Simulation summary

At the rSCAN level, rocksalt AgCl shows a computed smallest direct gap of 3.742 eV. Experiment gives AgCl (Fm-3m) a smallest direct gap of 5.1 eV (roughly, at an unstated temperature, from the absorption edge).
According to PBEsol, the (010) surface of FeNiB2 (Amm2) (8.6 Å film) has a γ_surf of 3.30 J m-2.
According to r2SCAN, the CdCoO2(10-10) surface (No. 166) (5.3 Å thick layer) has a work function of 4.06 eV.
At the PBE level, the HfNbCrN3(11-20) surface (No. 156) (6.3 Å thick layer) (remark: doubtful) shows an average nearest-neighbor distance of 2.001 Å, an extent of the slab's atomic coordinates along the surface normal of 4.715 Å and a shortest interatomic distance d_min of 1.837 Å.
At the r2SCAN+rVV10 level, BaGaO2F (P4/mmm) shows an elastic constant C44 of 89.89 GPa, a ν (Hill average) of 0.248, a polycrystalline longitudinal sound velocity of 6.300 km s⁻¹, a polycrystalline transverse sound velocity of 3.649 km s⁻¹ and a Debye temperature from elastic wave velocities of 515.7 K.
According to LDA, a neutral As vacancy defect (Vac_As) in ordered LiZn0.25Cd0.75As (No. 215) (vs. pure elements, 24 atoms/cell) (remark: doubtful: it includes the strain energy of another functional's geometry) has a formation energy E_f of 2.62 eV.
According to PBEsol, In2Al2N3P (No. 8) has a lattice constant a of 12.70 Å, a b lattice parameter of 3.501 Å, a c of 6.019 Å, a ρ_calc of 4.925 g/cm³, an average nearest-neighbor distance of 2.019 Å and a β angle of the conventional unit cell of 116.0 °.
According to rev-vdW-DF2, a 2D slab of ordered GeSe0.5Te0.5 (No. 11) (2 ML) (remark: doubtful: the cells may differ in a second way, such as a distortion that only some of them made, so their differences needn't come from the stated change) has a mean interlayer distance of 11.82 Å.
According to PBE, the Li2NbBiO6(11-20) surface (No. 148) (10.5 Å thick layer) has an average nearest-neighbor distance of 1.958 Å, an extent of the slab's atomic coordinates along the surface normal of 9.796 Å and a shortest interatomic distance d_min of 1.777 Å.
According to PBE, HfVO4 (No. 11) has a mean nearest-neighbour (NN) distance of hafnium for a coordination number of 5 of 2.037 Å.
According to MACE-MPA-0 (machine-learned potential), the NbW2Mo2(100) surface (No. 12) (6.5 Å thick layer) has a γ_surf of 3.64 J m-2.
According to r2SCAN+rVV10, the ThCoSi3(100) surface (No. 107) (12.4 Å thick layer) has a γ_surf of 1.64 J m-2.
According to PET-OMat-S (machine-learned potential), Mn2PdNi (P4/mmm) has a lowest zone-center optical phonon frequency (negative if imaginary) of 124.3 cm^-1.
At the r2SCAN level, spinel Ni2GeO4 (remark: doubtful) shows a net magnetization of 0.57 μB/atom.
At the revPBE level, Si2Ge3C3 (No. 160) shows an enthalpy of formation of 0.45 eV/atom.
According to SevenNet-l3i5 (machine-learned potential), N at the O position (N_O) (next to 1 Pd) in Sr2PdO3 (No. 71) (on 1 of 15 sublattice sites) has a substitutional energy of 4.30 eV.